{"formula": "tetragonal IrV", "case": "-0.5% biaxial strain in the (100) plane", "xc": "r²SCAN", "density of electronic states g(E) within roughly 0.2 eV on either side of the Fermi level [states/eV per atom]": 1.021, "⟨v_F⟩ [10⁵ m/s]": 4.587, "E(ε) − E(0) [meV/atom]": 1.259, "direction-averaged in-plane stress σ_ip (positive for tension) [GPa]": -3.035}
{"formula": "AuCuTi4", "sg": "P4/mmm", "case": "on the lattice of Ti4NiCu", "xc": "HSE", "density of electronic states g(E) within roughly 0.2 eV on either side of the Fermi level [states/eV per atom]": 0.345}
{"formula": "MgSc2Pd3", "sg": "P4/mmm", "case": "+1.2% uniaxial strain along [110]", "xc": "r²SCAN", "remark": "doubtful", "density of electronic states g(E) within roughly 0.2 eV on either side of the Fermi level [states/eV per atom]": 0.461}
{"formula": "In2NiPd", "sg": "Fm-3m", "xc": "DFT-LDA", "density of electronic states g(E) within roughly 0.2 eV on either side of the Fermi level [states/eV per atom]": 0.374, "⟨v_F⟩ [10⁵ m/s]": 9.140}
{"formula": "CaCu4La", "sg": "Imm2", "case": "on the lattice of CaLaAu4", "xc": "r²SCAN", "density of electronic states g(E) within roughly 0.2 eV on either side of the Fermi level [states/eV per atom]": 0.572}
{"formula": "NbMoSe3Te", "sg": "P3m1", "case": "-3% biaxial strain in the (0001) plane", "xc": "HISS+SOC", "density of electronic states g(E) within roughly 0.2 eV on either side of the Fermi level [states/eV per atom]": 0.348}
{"formula": "CrRh4", "sg": "I4/m", "case": "-1% uniaxial strain along [100]", "xc": "MGGAC", "density of electronic states g(E) within roughly 0.2 eV on either side of the Fermi level [states/eV per atom]": 0.944, "spin polarization ratio near the Fermi energy [%]": 24.90, "maximum local spin moment [Bohr magnetons]": 3.045}
{"formula": "AlRu2Si2", "sg": "P-3m1", "case": "on the lattice of Co2AlSi2", "xc": "rMS-RPBEl", "density of electronic states g(E) within roughly 0.2 eV on either side of the Fermi level [states/eV per atom]": 0.469}
{"formula": "MnGe", "sg": "P213", "case": "at 15 GPa", "xc": "r²SCAN", "density of electronic states g(E) within roughly 0.2 eV on either side of the Fermi level [states/eV per atom]": 0.342, "spin polarization ratio near the Fermi energy [%]": -29.99, "maximum local spin moment [Bohr magnetons]": 2.388, "experiment": "MnGe (B20 cubic, P213) at ambient pressure: ordered moment 1.83 μB (for Mn, 10 K, neutron powder diffraction)"}
{"formula": "GeSiC", "sg": "P3m1", "case": "at 12 GPa", "xc": "HSE", "density of electronic states g(E) within roughly 0.2 eV on either side of the Fermi level [states/eV per atom]": 0.164}
{"formula": "Co3Mn2Tl", "sg": "Cmmm", "xc": "AM05", "density of electronic states g(E) within roughly 0.2 eV on either side of the Fermi level [states/eV per atom]": 1.085, "spin polarization ratio near the Fermi energy [%]": -0.22, "maximum local spin moment [Bohr magnetons]": 3.153}
{"formula": "CuS2Sn", "sg": "Pmna", "xc": "DFT-LDA", "density of electronic states g(E) within roughly 0.2 eV on either side of the Fermi level [states/eV per atom]": 0.482}
{"formula": "SrScAu2Ga2", "sg": "P-3m1", "case": "on the lattice of SrYAu2Ga2", "xc": "PBEsol+SOC", "density of electronic states g(E) within roughly 0.2 eV on either side of the Fermi level [states/eV per atom]": 0.470}
{"formula": "MgZr2Au3", "sg": "P4/mmm", "case": "on the lattice of MgTi2Au3", "xc": "mBEEF", "density of electronic states g(E) within roughly 0.2 eV on either side of the Fermi level [states/eV per atom]": 0.641}
{"formula": "ScPd2Cu", "sg": "I4/mmm", "xc": "HSE", "density of electronic states g(E) within roughly 0.2 eV on either side of the Fermi level [states/eV per atom]": 0.254, "⟨v_F⟩ [10⁵ m/s]": 8.263}
{"formula": "GeIrMn2", "sg": "P4/mmm", "xc": "r²SCAN", "density of electronic states g(E) within roughly 0.2 eV on either side of the Fermi level [states/eV per atom]": 0.410, "⟨v_F⟩ [10⁵ m/s]": 4.487, "spin polarization ratio near the Fermi energy [%]": -31.96, "maximum local spin moment [Bohr magnetons]": 3.706}
{"formula": "BiEr2Te", "sg": "R-3m", "case": "at 1.5 GPa", "xc": "r²SCAN", "remark": "doubtful: the run may have ended in a false, metastable or unconverged electronic or spin state", "density of electronic states g(E) within roughly 0.2 eV on either side of the Fermi level [states/eV per atom]": 2.604, "⟨v_F⟩ [10⁵ m/s]": 0.425, "spin polarization ratio near the Fermi energy [%]": -96.71, "maximum local spin moment [Bohr magnetons]": 2.479}
{"formula": "AuCNb2", "sg": "P6_3/mmc", "xc": "TM", "density of electronic states g(E) within roughly 0.2 eV on either side of the Fermi level [states/eV per atom]": 0.513}
{"formula": "CaMnPtSi2", "sg": "I-4m2", "xc": "r²SCAN", "density of electronic states g(E) within roughly 0.2 eV on either side of the Fermi level [states/eV per atom]": 0.398, "spin polarization ratio near the Fermi energy [%]": 28.99, "maximum local spin moment [Bohr magnetons]": 3.572}
{"formula": "Ag3Al", "sg": "Cmmm", "case": "on the lattice of Zn3Al", "xc": "r2SCAN+SOC", "density of electronic states g(E) within roughly 0.2 eV on either side of the Fermi level [states/eV per atom]": 0.244}
{"formula": "HfSeTe", "sg": "C2/m", "case": "at 2 GPa", "xc": "DFT-LDA", "density of electronic states g(E) within roughly 0.2 eV on either side of the Fermi level [states/eV per atom]": 0.189}
{"formula": "CHf4N3", "sg": "Cmmm", "xc": "AM05", "density of electronic states g(E) within roughly 0.2 eV on either side of the Fermi level [states/eV per atom]": 0.264}
{"formula": "CaGaTiZn", "sg": "F-43m", "case": "on the lattice of CaScZnGa", "xc": "SCAN+rVV10", "density of electronic states g(E) within roughly 0.2 eV on either side of the Fermi level [states/eV per atom]": 0.740, "⟨v_F⟩ [10⁵ m/s]": 2.727, "spin polarization ratio near the Fermi energy [%]": 52.14, "maximum local spin moment [Bohr magnetons]": 1.061}
{"formula": "InSTl", "sg": "Cmcm", "case": "on the lattice of KInS", "xc": "HSE", "density of electronic states g(E) within roughly 0.2 eV on either side of the Fermi level [states/eV per atom]": 0.088}
{"formula": "AuLaPd2", "sg": "R3m", "xc": "r²SCAN", "density of electronic states g(E) within roughly 0.2 eV on either side of the Fermi level [states/eV per atom]": 0.495, "⟨v_F⟩ [10⁵ m/s]": 4.709}
{"formula": "Ta5Fe", "sg": "P4/mmm", "xc": "HSEsol", "density of electronic states g(E) within roughly 0.2 eV on either side of the Fermi level [states/eV per atom]": 0.741, "spin polarization ratio near the Fermi energy [%]": 14.65, "G_H [GPa]": 64.09, "Hill-averaged Young's modulus [GPa]": 173.4, "elastic modulus C11 [GPa]": 291.3, "elastic modulus C12 [GPa]": 134.8}
{"formula": "PW", "sg": "P6_3/mmc", "case": "started as wurtzite", "xc": "GGA-PBEsol", "density of electronic states g(E) within roughly 0.2 eV on either side of the Fermi level [states/eV per atom]": 0.932, "⟨v_F⟩ [10⁵ m/s]": 4.112, "polarization-averaged intraband plasma energy [eV]": 5.838, "free-carrier plasma energy in the ab plane [eV]": 5.604, "unscreened plasma frequency along c [eV]": 6.280, "(ρλ)_avg over directions [10⁻¹⁶ Ω m²]": 7.706}
{"formula": "BiO6PbPt", "sg": "P312", "xc": "GGA-PBEsol", "density of electronic states g(E) within roughly 0.2 eV on either side of the Fermi level [states/eV per atom]": 0.360}
{"formula": "OTi6", "sg": "P-31m", "case": "+1.2% uniaxial strain along [0001]", "xc": "DFT-LDA", "density of electronic states g(E) within roughly 0.2 eV on either side of the Fermi level [states/eV per atom]": 0.758, "E(ε) − E(0) [meV/atom]": 1.581, "uniaxial tensile stress (negative in compression) [GPa]": 2.703}
{"formula": "PtTaTiW", "sg": "P4mm", "xc": "GGA-PBEsol", "density of electronic states g(E) within roughly 0.2 eV on either side of the Fermi level [states/eV per atom]": 0.685, "⟨v_F⟩ [10⁵ m/s]": 3.786, "G_H [GPa]": 69.96, "Hill-averaged Young's modulus [GPa]": 190.8, "elastic modulus C11 [GPa]": 325.6, "elastic modulus C12 [GPa]": 208.2}
{"formula": "Hf2Mg2Pd", "sg": "I4/mmm", "xc": "SCAN", "density of electronic states g(E) within roughly 0.2 eV on either side of the Fermi level [states/eV per atom]": 0.967}
{"formula": "C4HfMo2V", "sg": "P4/mmm", "xc": "TM", "density of electronic states g(E) within roughly 0.2 eV on either side of the Fermi level [states/eV per atom]": 0.465}